Simulation summary

BaLaNi$_{2}$P$_{2}$ [#194] by DFT-r2SCAN → volume per atom 21 Å3/atom
barium monoferrite (BaFe$_{2}$S$_{4}$) [#87] by r²SCAN+rVV10 → volume per atom 22 Å3/atom
InSiHS [#11] by r²SCAN+rVV10 → mass per unit volume 3.40 g/cc, formation energy with respect to competing phases 40 meV atom⁻¹, cohesive energy E$_{c}$ 3.53 eV per atom
FeSi-type PtAl by DFT-PBEsol → intrinsic (phonon-limited) resistivity along the easy transport direction at room temperature 24.77 μΩ-cm, maximum-to-minimum directional resistivity ratio 1.00, electron-phonon resistivity at 77 K in the Ziman approximation 4.32 μΩ-cm, phonon-limited temperature coefficient of resistivity α (300 K) 0.36 % per K, Drude scattering time τ at room temperature 25.6 fs, unscreened plasma energy ħω_p calculated with the PBEsol functional 2.78 eV
Na$_{2}$Be(N$_{3}$)N [#14] by DFT-r2SCAN → mass per unit volume 1.90 g/cc, formation energy with respect to competing phases 84 meV atom⁻¹, cohesive energy E$_{c}$ 3.90 eV per atom
LiRu$_{2}$Rh$_{2}$ [#166] by DFT-PBEsol → resistivity of a square wire of width 8 nm at room temperature 10.0 μΩ-cm
CaPbO$_{2}$ [#129] by DFT-r2SCAN → mass per unit volume 7.03 g/cc, cohesive energy E$_{c}$ 4.78 eV per atom
Laves phase RbBi$_{2}$ by DFT-PBEsol → maximum-to-minimum directional resistivity ratio 1.00, intrinsic (phonon-limited) resistivity along the easy transport direction at room temperature 32.12 μΩ-cm, resistivity of a square wire of width 8 nm at room temperature 52.1 μΩ-cm
Na$_{2}$BaTeCl$_{2}$ [#164] by vdW-DF-cx → computed E$_{g}$^dir 2.79 eV
BaCdSi [#74] by r²SCAN+rVV10 → ΔE$_{f}$ -0.5 eV per atom
Ir4 Li1 Re1 Zn2 [P-6m2], spin polarisation off by DFT-r2SCAN → mass per unit volume 16.30 g/cc, cohesive energy E$_{c}$ 5.27 eV per atom, density of states at the Fermi level 0.68 per eV per atom
Lu$_{3}$C$_{4}$I$_{2}$ [#12] by r²SCAN+rVV10 → smallest principal value of ħω_p 0.45 eV, solar absorptance α$_{s}$ (flat surface) 47 %, LSPR quality factor −ε′/ε″ (λ = 633 nm) 0.87, reflectance R at λ = 633 nm 67 %
ScHfOsIr [F-43m] by DFT-r2SCAN → volume per atom 17 Å3/atom
BaNb$_{6}$O$_{16}$ [#38] by DFT-HSE06 → computed E$_{g}$^dir 3.76 eV
CoInO$_{3}$ [#161], non-spin-polarized by r²SCAN+U → bulk elastic modulus 196 GPa
Li4Ba3Bi4 [Immm] by DFT-PBEsol → λ × mean-squared phonon energy 52 meV², electron-phonon-coupling-weighted log-average phonon energy 10.9 meV
RhSn4 [P3121] by DFT-r2SCAN → computed VBM–CBM gap 0.0 eV
Zn$_{4}$Ge$_{3}$Mo$_{3}$O$_{16}$ [#26] by r²SCAN with independent particles and HSE06's gap, where absorption reaches 1 per μm (remark: by direct transitions alone, 0.02 eV above the indirect gap) → photon energy at which the absorption coefficient reaches 1 μm⁻¹ 3.10 eV
L12 YTl$_{3}$ by DFT-PBEsol → resistivity ρ at 300 K 16 μΩ-cm
Cs2SiP2 [Ibam] by r²SCAN+rVV10 → volume per atom 32 Å3/atom; vs experiment: volume = 32.66 Å³/atom (diffraction)
CsPt2Al2 [I4/mmm] by r²SCAN+rVV10 → volume per atom 25 Å3/atom
LiNiZn$_{2}$ [#225] by DFT-r2SCAN → ΔE$_{f}$ -0.2 eV per atom
LiAl(SO$_{4}$)$_{2}$ [#12] by DFT-HSE06 → computed VBM–CBM gap 7.9 eV
ZrVAs [#139] by DFT-r2SCAN → magnetization M 0.0 μB per atom